{"compound": "D022 VPt₃", "space_group": "I4/mmm", "system": "spins alternating (101) planes", "method": "TM", "N(E) within ~0.4 eV of EF [states/eV per atom]": 0.971, "max. atomic spin moment ms [Bohr magnetons]": 0.000, "measured": "VPt3 (phase not stated): ordered moment 1 μB (for V, 1.7 K, atomically ordered)"}
{"compound": "monoclinic La-Zn-Hg compound La₃Zn₂Hg₄", "space_group": "C2/m", "method": "PBEsol", "calculated bandgap [eV]": 0.0}
{"compound": "monoclinic C₆H₁₈SSi₂", "space_group": "C2/c", "method": "HSE06+D3", "mean atomic volume [Å3/atom]": 10, "measured": "volume 10.43 Å³/atom (100 K, diffraction)"}
{"compound": "orthorhombic ordered GaTe₀.₅Se₀.₅", "space_group": "Ima2", "system": "+3% biaxial strain in the (001) plane", "method": "r2SCAN", "energy difference ΔE with respect to the unstrained lattice [meV/atom]": 6.825, "average in-plane stress (tensile positive) [GPa]": 1.157}
{"compound": "monoclinic ordered CdS₀.₇₅Se₀.₂₅", "space_group": "Pc", "method": "HSE06", "density [g/cm³]": 4.915, "⟨dNN⟩ [angstrom]": 2.561, "unit cell dimension a [angstrom]": 6.856, "unit-cell parameter b [angstrom]": 8.435, "c [angstrom]": 7.300, "lattice parameter β (conventional cell) [°]": 90.00}
{"compound": "trigonal Ta₃Nb₂CrC₆ (tantalum niobium chromium carbide)", "space_group": "P3m1", "method": "PBEsol", "ΔEf [eV atom⁻¹]": -0.5}
{"compound": "monoclinic HfTaNb₄B₈ (hafnium tantalum niobium boride)", "space_group": "C2/m", "system": "+1.5% biaxial strain in the (001) plane", "method": "r2SCAN", "unit cell dimension a [angstrom]": 4.650, "unit-cell parameter b [angstrom]": 14.32, "c [angstrom]": 4.556, "density [g/cm³]": 8.960, "⟨dNN⟩ [angstrom]": 2.094, "shortest Ta nearest-neighbour distance [angstrom]": 2.458}
{"compound": "cubic Mn-Co-Sn compound MnCo₂Sn", "space_group": "Fm3̄m", "method": "PBEsol", "mean atomic volume [Å3/atom]": 13, "measured": "volume 13.57 Å³/atom (diffraction)"}